Computed values

According to DFT (r2SCAN), the zirconium tin oxide ZrSnO4 (space group Pnc2) has a me* of 0.58 m_e.
According to DFT (PBEsol), the nickel cadmium telluride Ni3Cd3Te4 (space group Pm) ((010) biaxial strain, ε = -1.6%) has a distance from Cd to its farthest first-shell neighbor of 3.520 Å and a lattice strain Δd/d0 of the (010) planes of 1.216 %.
According to DFT (PBEsol), Sn2GeSiO8 (space group P2/m) has a me* of 0.23 m_e.
At the GW (G0W0 from PBE) level, Mg3SeTe2 (space group P3m1) shows a theoretical band gap of 3.09 eV.
According to PBE+U, Gd5Ru3Zn2 intermetallic (space group I2_13) has an E_f of -0.30 eV/atom.
According to WC, PdNi2 intermetallic (space group I4/mmm) (ferromagnetic (110) sheets with alternating magnetization) has a net spin moment of 0.00 μB/atom.
According to DFT (PBEsol), Sn4Ge3Si5 (space group Cm) (+3% biaxial strain in the (100) plane, other dimensions held) has a mean distance to the closest neighbouring atom of 2.520 Å, a shortest center-to-vertex distance in the Ge coordination polyhedron of 2.449 Å and a distance from Ge to its farthest first-shell neighbor of 2.719 Å.
According to HSE06@PBE, Ga6PN5 (space group P31m) has a theoretical band gap of 2.45 eV.
According to DFT (PBE), AlTaO4 (aluminium tantalate) (space group C2/m) has a volume per atom of 12.0 A^3/atom. As measured, it has a volume of 11.73 Å³/atom (diffraction).
At the PW91 level, AgNiSbBr (space group R3m) (under 4.5 GPa pressure) shows a volume per atom of 21.0 A^3/atom.
At the PBE+D3(BJ) level, PbZnTe2 (space group P-6m2) shows a me* of 0.10 m_e.
At the DFT (PBE) level, Ti2Si2N4SO (space group Cm) ((001) biaxial strain, ε = -0.5%) shows a distance from Ti to its farthest first-shell neighbor of 2.259 Å and a lattice strain Δd/d0 of the (001) planes of 0.105 %.
According to DFT (r2SCAN), Cu3In4 intermetallic (space group I4/mmm) has an E_f of 0.05 eV/atom.
At the DFT (PBE) level, the cadmium zinc telluride CdZn2Te3 (space group P3m1) (ε = +2% along [1-100], all other strain components zero) (remark: doubtful) shows a static dielectric constant ε0 of 13.0.
According to GW (G0W0 from PBE), In2GaAlS6 (space group P-6m2) has a theoretical Eg^dir of 1.278 eV.
According to PET-OMAD-S (machine-learned potential), hcp technetium (space group P6_3/mmc) (uniaxially strained by +2.4% along [1-100]) has a volume per atom of 14.1 A^3/atom. When unstrained Tc (P63/mmc) is measured, the volume is 14.30 Å³/atom (diffraction).
According to PET-OMAD-S (machine-learned potential), rock-salt InN (space group Fm-3m) (at 10 GPa) has a volume per atom of 12.0 A^3/atom. Measurements on InN (P63mc) at ambient pressure find a volume of 15.39 Å³/atom (diffraction).
According to DFT (PBE), the vanadium molybdenum boride VMoB4 (space group P-6m2) has a volume per atom of 8.8 A^3/atom.
According to rev-vdW-DF2, a nanosheet of ordered W0.5Mo0.5O3 (+1.5% uniaxial strain along the shortest lattice vector) (remark: doubtful) has an EA of 7.34 eV.
At the optB88-vdW level, γ-InSe (space group R3m) (+3% uniaxial strain along [0001]) (remark: without LO-TO splitting) shows a highest optical phonon frequency at Γ of 216 cm⁻¹. Experiment gives unstrained InSe (gamma (layered), R3m) a highest zone-centre phonon of 227 cm⁻¹ (Raman).
According to DFT (PBEsol), ScGaB2N4 (space group P-42m) (uniaxially strained by -0.8% along [110]) has a directionally averaged hole effective mass (harmonic mean) of 1.208 m_e, a ΔE vs. the undeformed cell of 0.681 meV atom⁻¹ and a tension-positive uniaxial stress of -2.890 GPa.
According to PET-OMat-S (machine-learned potential), Zn2SiO4 (space group I-42d) has a volume per atom of 11.8 A^3/atom. When Zn2SiO4 (R-3) is measured, the volume is 12.52 Å³/atom (diffraction).
According to SevenNet-l3i5 (machine-learned potential), the copper indium aluminum oxide CuIn2Al3O8 (space group Cm) (remark: without LO-TO splitting) has a highest optical phonon frequency at Γ of 686 cm⁻¹.
According to r²SCAN+rVV10, Hf2TiSe4Te2 (space group P3m1) has a theoretical band gap of 0.00 eV.